{"compound": "BaMnSb2", "space_group": "I4/mmm, no. 139", "system": "ε_biax = +3% in the (001) plane", "method": "PBEsol", "largest local spin magnetic moment μ_spin [μ_B]": 3.681, "energy relative to the unstrained structure [meV/atom]": 12.33, "average of the two in-plane principal stresses (tension taken as positive) [GPa]": 2.229, "experimental value": "BaMnSb2 (I4/mmm): ordered moment 3.95 μB (for Mn, at 4 K, by neutron diffraction, on a single crystal)"}
{"compound": "cubic Ba2BiTaO6", "system": "uniaxially strained by +1.5% along [001], zero transverse strain", "method": "PBE", "average nearest-neighbor distance [Å]": 2.254, "shortest Bi–X distance (X in the first shell) [Å]": 2.335, "longest center-to-vertex distance in the Bi coordination polyhedron [Å]": 2.380}
{"compound": "MgZnO2", "space_group": "P3m1, no. 156", "system": "-1.5% [1-100] uniaxial strain", "method": "PET-OMAD-S (machine-learned potential)", "average volume per atom [Å³/atom]": 11.8}
{"compound": "zinc-blende cadmium(II) selenide", "space_group": "F-43m, no. 216", "system": "-1% [110] uniaxial strain", "method": "bond-order (force field)", "energy relative to the unstrained structure [meV/atom]": 0.632, "longitudinal stress in uniaxial tension (+) or compression (−) [GPa]": -0.626}
{"compound": "Ca2YCr3O8", "space_group": "P4/mmm, no. 123", "method": "r2SCAN", "magnetic moment [μB/atom]": 0.00}
{"compound": "Ta2CSi", "space_group": "Pmm2", "method": "r2SCAN", "density of states within about 0.2 eV of the Fermi energy [states/eV per atom]": 0.528, "⟨v_F⟩ [10⁵ m/s]": 3.263}
{"compound": "WVSe3Te", "space_group": "P3m1, no. 156", "method": "SCAN", "magnetic moment [μB/atom]": 0.17}
{"compound": "δ-H3AlO3", "method": "MACE-MPA-0 (machine-learned potential)", "average volume per atom [Å³/atom]": 6.9, "experimental value": "H3AlO3 (P21/c): volume 7.39 Å³/atom (diffraction)"}
{"compound": "zirconium nickel stannide", "space_group": "P-62m, no. 189", "system": "at the lattice parameters of ZrNiAl", "method": "PBE", "density of states within about 0.2 eV of the Fermi energy [states/eV per atom]": 0.852}
{"compound": "FeNiB2", "space_group": "Amm2", "system": "-1.5% uniaxial strain along [100]", "method": "PET-OMat-S (machine-learned potential)", "average volume per atom [Å³/atom]": 7.9}
{"compound": "Al2NP", "space_group": "R3m", "system": "+2% biaxial strain in the (0001) plane, other dimensions held", "method": "PET-OMat-S+D3(BJ) (machine-learned potential)", "remark": "without LO-TO splitting", "ω_max(Γ) [cm^-1]": 630}
{"compound": "NbTiSi4", "space_group": "F222, no. 22", "system": "at the lattice parameters of HfTiSi4", "method": "PBEsol", "average nearest-neighbor distance [Å]": 2.577, "⟨d_NN⟩ (Nb site, 10-fold coordination) [Å]": 2.736}